crystal & space group & system & theory & remark & result & experimental value \\
\hline
CsCdClBr2 & P21/m & - & LDA & doubtful: it includes the strain energy of another functional's geometry & enthalpy of formation -1.53 eV atom⁻¹ & - \\
WSc & P4/nmm & on the lattice of TiW & GGA-PBEsol & - & resistivity ρ at 300 K 14.1 micro-ohm cm & - \\
Si2TeS3 & C2 & - & r²SCAN & - & electron effective mass m* 0.50 mₑ & - \\
AgCuS$_{4}$O$_{10}$ & P$\bar{1}$ & on the lattice of CuAgSe4O10 & PBEsol+DMFT & - & maximum PM-phase persistent d-shell moment 0.606 Bohr magnetons; max. d-shell μ$_{inst}$ 0.915 Bohr magnetons & - \\
ZnLi$_{2}$SiTe$_{4}$ & I$\bar{4}$2m & - & r²SCAN & - & ρ 4.433 g/cm^3; average distance from each atom to its closest neighbor 2.598 Å; lattice parameter a 5.994 Å; unit cell dimension c 12.88 Å; mean distance d$_{avg}$ of the 4 nearest atoms from the Li site 2.718 Å & - \\
defect chalcopyrite CdIn2Te4 & I-4 & at 4 GPa & r²SCAN & - & calculated band-gap energy 1.37 eV & CdIn2Te4 (I-4) at ambient pressure: band gap = 1.27 eV (optical absorption) \\
InSc$_{4}$YN$_{6}$ & Pm & - & HSE & - & enthalpy of formation -1.62 eV atom⁻¹ & - \\
InAcTe$_{2}$ & P2$_{1}$/m & - & PBEsol+SOC & - & calculated lowest direct band-gap energy E$_{dir}$ 1.262 eV & - \\
Zn$_{5}$SSe$_{4}$ & I$\bar{4}$ & - & PBEsol+D3(BJ) & doubtful: it includes the strain energy of another functional's geometry & enthalpy of formation -0.64 eV atom⁻¹ & - \\
GaInAg$_{2}$SeTe$_{3}$ & P1 & at 2 GPa & HSE & - & calculated band-gap energy 1.20 eV & - \\
InSc$_{2}$Y$_{2}$N$_{5}$ & R3m & - & rev-vdW-DF2 & - & electron effective mass m* 0.34 mₑ & - \\
TaHfCo$_{4}$Si$_{4}$ & Cmmm & - & GGA-PBEsol & - & lowest q = 0 optical phonon frequency ν$_{opt}$ (minus sign if imaginary) 96.79 cm-1; electron-phonon interaction constant lambda 0.216; average distance an electron travels between collisions at 300 K 9.843 nm & - \\